DFT results

crystal; symmetry; system; method; remark; result; measured
Mo2Se8TaV; P3m1; -; PBEsol+SOC; -; calculated E_g 0.0 eV; -
BaCs2O2; P-1; -; r2SCAN0; -; calculated lowest direct band-gap energy E_dir 3.232 eV; -
WO3; P-421m; -2.4% uniaxial strain along [001], other dimensions held; r2SCAN; -; calculated E_g 1.7 eV; unstrained WO3 (P21/c): band gap = 2.6 eV (bulk)
Hf2Mo; C2/m; -; MS0; doubtful: it includes the strain energy of another functional's geometry; ΔH_f -0.1 eV per atom; -
Cr2S6Ti; C2/m; [010] axis strained uniaxially by -0.75%; rVV10; -; cell volume per atom 18 Å^3/atom; -
C2HgN2; I-42d; at 4 gigapascals; HSE06+BSE; -; "binding energy of the first direct exciton 1.236 eV; energy of the first bright exciton 5.056 eV; 589 nm refractive index with excitonic contributions included 1.860"; C2HgN2 (tetragonal, I-42d) at ambient pressure: refractive index = 1.645 (at 589 nm, single value for anisotropic crystal)
BiNaO6SrTi; F-43m; same cell size and shape as NaSrZrBiO6; r2SCAN; doubtful; calculated E_g 0.7 eV; -
In7Pb5; Pmm2; +2.25% (001) biaxial strain; HISS; -; calculated E_g 0.0 eV; -
GaLi3N2; Ia-3; -1% (110) biaxial strain; PBEsol; -; "harmonic mean of the directional hole effective masses 0.715 m0; E_strained − E_unstrained 1.449 meV/atom; mean in-plane stress (negative in compression) -2.599 GPa"; -
Cu8Ru; I4/mmm; -; PBEsol; -; calculated E_g 0.0 eV; -
Mo15Ta; Pm-3m; -; EAM (force field); -; "polycrystalline longitudinal sound velocity 6.262 km s⁻¹; polycrystalline shear wave velocity 3.350 km s⁻¹; Debye temperature from elastic constants 444.6 K"; -
LaNi7O12; Im-3; at 9 gigapascals; BEEF-vdW; -; net magnetic moment μ 0.2 μ_B/atom; -
CaPt2SiZn; P4/nmm; -; PET-OMat-S (machine-learned potential); -; cell volume per atom 18 Å^3/atom; -
Al2BiO8Sb; Immm; -; MACE-MPA-0 (machine-learned potential); -; ΔH_f -2.0 eV per atom; -
Hg2S2SeZn; Cmc21; -; PBEsol; -; ΔH_f -0.4 eV per atom; -
OS2Se3Sn4Te2; Pm; +2.4% (001) biaxial strain, out-of-plane dimension fixed; r2SCAN+rVV10; -; "D(E) averaged from about 0.4 eV below to about 0.4 eV above E_F 0.185 states/eV per atom; E_strained − E_unstrained 10.50 meV/atom; mean in-plane stress (negative in compression) 2.757 GPa"; -
Ag2Mo2O7; P-1; -; vdW-DF-cx; -; calculated lowest direct band-gap energy E_dir 2.109 eV; smallest direct gap = 2.71 eV (diffuse reflectance)
InAl7As8; Pmm2; -; TASK; doubtful; harmonic mean of the directional hole effective masses 0.327 m0; -
AsMnOSc; P4/nmm; spin spiral with a rotation angle of 90°; LDA; -; largest local spin magnetic moment μ_spin 1.672 μB; -
Hg2Mg3Se4Te; Imm2; -; PBEsol; -; cell volume per atom 28 Å^3/atom; -
BaCd3O6Sr2; C2; -; MACE-MPA-0 (machine-learned potential); -; lowest zone-center optical phonon frequency (negative if imaginary) 24.76 cm^-1; -
Mo2WGe2; P4/mbm; on the lattice of Ti2WGe2; r2SCAN+SOC; -; calculated E_g 0.0 eV; -
GeInP; P63mc; -4.5% (11-20) biaxial strain, out-of-plane dimension fixed; WC; -; calculated E_g 0.0 eV; -
MnBGe; P21/m; on the lattice of MnBSi; r2SCAN+rVV10; -; D(E) averaged from about 0.2 eV below to about 0.2 eV above E_F 0.170 states/eV per atom; -